Within hybrid DFT (HSE06), Pb2PtO6 (Pnnm) is found to have a computed smallest direct band-gap energy Eg,dir of 0.96 eV.

Within r²SCANh, Nd2O3 (Ia-3, cubic) (remark: 4f levels left out) is found to have a computed smallest direct band-gap energy Eg,dir of 4.98 eV. Measurements on Nd2O3 (C-form, Ia-3) find an optical gap of 4.0 eV (film, 298 K, UV absorption edge).

Within DFT (r2SCAN), AlGa2N3 (Cmc21, orthorhombic) is found to have a computed smallest direct band-gap energy Eg,dir of 3.19 eV. Measurements on AlGa2N3 (alloy, P63mc) find a band gap of 4.09 eV (film, photoluminescence peak).

Within hybrid DFT (HSE06), N2OTiZn2 (Cmc21, orthorhombic) is found to have a computed smallest direct band-gap energy Eg,dir of 3.98 eV.

Cd2HgMgTe4 (I-42m, tetragonal) was studied in hybrid DFT (HSE06), where its computed smallest direct band-gap energy Eg,dir equals 1.60 eV.

GePtSe (Pca21, orthorhombic) was studied in hybrid DFT (HSE06), where its computed smallest direct band-gap energy Eg,dir equals 1.48 eV.

Within hybrid DFT (HSE06), FLuO (P21/c, monoclinic) is found to have a computed smallest direct band-gap energy Eg,dir of 6.60 eV.

La6O12Os (R-3, rhombohedral) was studied in DFT (r2SCAN), where its computed smallest direct band-gap energy Eg,dir equals 0.35 eV.

In2Ge2O7 (Fd-3m) was studied in DFT (r2SCAN), where its computed smallest direct band-gap energy Eg,dir equals 2.13 eV. In experiments on In2Ge2O7 (C2/m), the band gap is 4.43 eV.

AlInS2Se (Cc, monoclinic) was studied in hybrid DFT (HSE06), where its computed smallest direct band-gap energy Eg,dir equals 2.73 eV.

GeMg3N3 (R-3, rhombohedral) was studied in DFT (r2SCAN), where its computed smallest direct band-gap energy Eg,dir equals 2.72 eV.

zircon-type HoO4P was studied in hybrid DFT (HSE06) (remark: 4f levels left out), where its computed smallest direct band-gap energy Eg,dir equals 8.12 eV.